| Formula | Space group | Method | Remark | Cell volume per atom [A^3/atom] | experiment |
|---|---|---|---|---|---|
| tetragonal barium acetylide | I4/mmm, No. 139 | DFT-PBE | - | 23.3 | - |
| body-centered cubic sodium | - | r²SCAN+D4 | - | 37.6 | volume = 37.71 Å³/atom (5 K, diffraction) |
| yttrium orthoaluminate perovskite | - | vdW-DF2 | - | 10.9 | YAlO3 (P63/mmc): volume = 12.34 Å³/atom (diffraction) |
| L10 FePt | P4/mmm | DFT-PBE | - | 14.0 | volume = 13.80 Å³/atom (diffraction) |
| monoclinic KSb5S8 | Pc, No. 7 | LAK | it relaxed far from the starting structure | 29.1 | - |
| argyrodite (Ag8GeS6) | - | DFT-PBEsol | it relaxed far from the starting structure | 19.1 | volume = 19.99 Å³/atom (diffraction) |
| antifluorite Mg2Ge | Fm-3m | revPBE | - | 22.6 | - |
| AlOCl | Pmmn | revPBE | it relaxed far from the starting structure | 19.9 | volume = 16.71 Å³/atom (diffraction) |
| orthorhombic Mg2Cu | Fddd, No. 70 | DFT (r2SCAN) | - | 17.7 | volume = 18.22 Å³/atom (diffraction) |
| tetragonal silver indium diselenide | - | r²SCAN+D4 | - | 27.7 | volume = 27.27 Å³/atom (diffraction) |
| rock-salt magnesium sulphide | - | MS2 | - | 17.4 | volume = 17.61 Å³/atom (diffraction) |
| CdI2-type TiCl2 | P-3m1 | vdW-DF-cx | - | 19.1 | - |
| ureyite (NaCrSi2O6) | - | hybrid DFT (HSE06) | - | 10.5 | volume = 10.46 Å³/atom (diffraction) |
| β-germanium(IV) nitride | - | AM05 | - | 12.3 | - |
| α-quartz germanium oxide | P3_121, No. 152 | AM05 | - | 14.0 | volume = 13.53 Å³/atom (diffraction) |
| triclinic Ba2B10O17 | P-1, No. 2 | DFT-PBE | it relaxed far from the starting structure | 11.3 | volume = 10.64 Å³/atom (296 K, diffraction) |
| 3C-silicon carbide | - | DFT-PBEsol | - | 10.3 | volume = 10.35 Å³/atom (diffraction) |
| cubic Y3Sc2Al3O12 (yttrium scandium aluminum garnet) | Ia-3d, No. 230 | revPBE+D3 | - | 11.7 | volume = 11.55 Å³/atom (diffraction) |
| cubic disodium tungstate | - | revPBE | - | 14.8 | volume = 13.59 Å³/atom (298 K, diffraction) |
| cervantite (antimony(III,V) oxide) | - | rVV10 | - | 13.7 | volume = 12.83 Å³/atom (diffraction) |
| monoclinic Li2WO3(TeO3) | P2_1/c, No. 14 | DFT (LDA) | - | 11.4 | volume = 12.21 Å³/atom (293 K, diffraction) |
| CuAu-I-type platinum manganese | - | DFT-PBEsol | - | 14.0 | volume = 13.79 Å³/atom (diffraction) |
| PdTe2 | P-3m1 | vdW-DF3-opt2 | - | 24.6 | volume = 23.90 Å³/atom (113 K, diffraction) |
| Cu3Au-type ScPt3 | - | PBE+D3 | - | 15.5 | volume = 15.50 Å³/atom (diffraction) |
| tetragonal ZnBr2 (zinc dibromide) | I4_1/acd, No. 142 | SCAN | - | 30.4 | volume = 29.42 Å³/atom (diffraction) |
| tetragonal BeI2 (beryllium iodide) | I4_1/acd, No. 142 | LAK | - | 35.2 | volume = 33.01 Å³/atom (diffraction) |
| 211 MAX phase Ta2AlC | - | r²SCAN0 | - | 14.1 | - |
| tetragonal Li2PbGeS4 | I-42m, No. 121 | r²SCAN+rVV10 | - | 20.6 | - |
| triclinic NaYbP2S6 | P-1, No. 2 | revPBE+D3 | - | 20.8 | - |
| monoclinic LiN3 (lithium azide) | C2/m, No. 12 | hybrid DFT (HSE06) | - | 11.0 | - |
| monoclinic CrS (chromium monosulfide) | C2/c, No. 15 | vdW-DF-cx | - | 13.6 | CrS (P63/mmc): volume = 14.81 Å³/atom (diffraction) |
| trigonal Mn2ZnAs2 | P-3m1, No. 164 | RPBE | - | 17.4 | volume = 19.13 Å³/atom (diffraction) |